DFT results

tetragonal V2NiSi2 [#127] was studied in r2SCAN, where its electronic density of states near the Fermi level (within about 0.2 eV) equals 0.847 states/eV per atom.
orthorhombic Li2Ag2TiSe4 [#21] was studied in PBEsol, where its ΔH_f equals -0.70 eV atom⁻¹.
rhombohedral TiNb3Ru [#160] was studied in rev-vdW-DF2, where its average volume per atom equals 16.7 Å³/atom.
Within r2SCAN, hexagonal SrPdP [#187] is found to have a ΔH_f of -1.13 eV atom⁻¹.
Within PBEsol, monoclinic In2Ga2S5Se [#5] (-1.5% uniaxial strain along [100]) is found to have a strain energy of 1.119 meV/atom and a uniaxial stress σ (positive in tension) of -1.196 GPa.
As measured, CuInO2 (R-3m) has a volume of 13.60 Å³/atom (diffraction). Within BEEF-vdW, delafossite CuInO2 [R-3m] is found to have an average volume per atom of 14.5 Å³/atom.
Within HSE06, tetragonal AgCuIn2Te4 [#121] is found to have a computed band gap of 0.71 eV.
Within TPSS, cubic Pd4Al3In5 [#215] is found to have an electronic density of states near the Fermi level (within about 0.4 eV) of 0.396 states/eV per atom.
Within PBEsol, hexagonal MoN2 [#187] is found to have an average volume per atom of 9.3 Å³/atom.
Experimentally, CuCrSe2 (R3m) at ambient pressure has a volume of 18.89 Å³/atom (diffraction). rhombohedral CuCrSe2 [#160] (at 15 GPa) was studied in MACE-MPA-0 (machine-learned potential), where its average volume per atom equals 16.9 Å³/atom.
Within r2SCAN, tetragonal BaMgIn3 [#119] is found to have an a-axis lattice constant of 4.838 Å, a c lattice constant of 12.61 Å, a D_calc of 5.695 g/cm^3 and a mean nearest-neighbor separation of 3.078 Å.
In experiments on FePt (P4/mmm) at ambient pressure, the volume is 13.70 Å³/atom (diffraction). L10 FePt [#123] (at 12 GPa) was studied in HSE06, where its average volume per atom equals 13.4 Å³/atom.